First-principles data

Li3Ga (Fm-3m), -2.4% biaxial strain in the (110) plane
functional: DFT-HSE06
atomic volume: 15.4 Å³ per atom

In3AlAs2Sb2 (Pmm2)
functional: PET-OMat-S+D3(BJ) (machine-learned potential)
atomic volume: 30.1 Å³ per atom

ordered Mg0.25Zn0.75O (Cmmm)
functional: DFT-r2SCAN
atomic volume: 9.7 Å³ per atom

RuPt5Al6 (C2/m)
functional: MACE-MPA-0 (machine-learned potential)
atomic volume: 14.4 Å³ per atom

Cs2NaSbSe4 (I-42m)
functional: LDA+SOC
atomic volume: 32.1 Å³ per atom

CaAgSeCl (R-3m)
functional: SevenNet-0+D3(BJ) (machine-learned potential)
atomic volume: 23.7 Å³ per atom

TiAgGa (P4/nmm)
functional: r²SCAN+SOC
atomic volume: 16.4 Å³ per atom

ZnZr3 (P-6m2)
functional: WC
atomic volume: 20.7 Å³ per atom

CaCd3O4 (Pm-3m)
functional: DFT (LDA)
atomic volume: 12.7 Å³ per atom

Ag2HgSnS4 (I-42m), -1% [001] uniaxial strain
functional: DFT-HSE06
atomic volume: 24.9 Å³ per atom

Li4SrSb2 (R-3m)
functional: PET-MAD-S 1.6 (machine-learned potential)
atomic volume: 23.2 Å³ per atom

HfSc3Ga4Sb4 (I4mm)
functional: OFR2
atomic volume: 21.4 Å³ per atom

SnGeSeTe (R3m), (0001) biaxial strain, ε = -1.5%
functional: DFT-PBEsol
atomic volume: 26.0 Å³ per atom

ZrTi3Fe2Al6 (R3m)
functional: EAM (force field)
remark: doubtful: it relaxed to a cell whose proportions differ from the given one's by over 8%
atomic volume: 16.2 Å³ per atom

Ba3CaSe4 (Cmmm)
functional: DFT-r2SCAN
atomic volume: 34.1 Å³ per atom

Sn4ZnPbS2Te4 (Cm)
functional: PET-OMat-S (machine-learned potential)
atomic volume: 32.1 Å³ per atom

TeBr3 (Cm), at 2 GPa
functional: r²SCAN+D3(BJ)
atomic volume: 30.6 Å³ per atom

Ca2AuB (R3m)
functional: SevenNet-l3i5 (machine-learned potential)
atomic volume: 26.2 Å³ per atom

In3Y2SbTe6 (Cm)
functional: N12-SX
atomic volume: 34.8 Å³ per atom

AuNiAgIn (F222)
functional: DFT-HSE06
atomic volume: 16.5 Å³ per atom

Nb3Fe2Pd (P4/mmm)
functional: DFT-PBEsol
atomic volume: 14.5 Å³ per atom

ScMnCo4 (F-43m)
functional: HSE12s
atomic volume: 15.5 Å³ per atom

CsRbCd2Sb2 (P4mm)
functional: DFT-PBEsol
atomic volume: 34.4 Å³ per atom

face-centered cubic Al, -2.4% [111] uniaxial strain
functional: DFT-r2SCAN
remark: doubtful: the k-mesh, or the interpolation on it, may be too coarse
atomic volume: 15.7 Å³ per atom
experiment: unstrained Al (Fm-3m): volume = 16.60 Å³/atom (diffraction)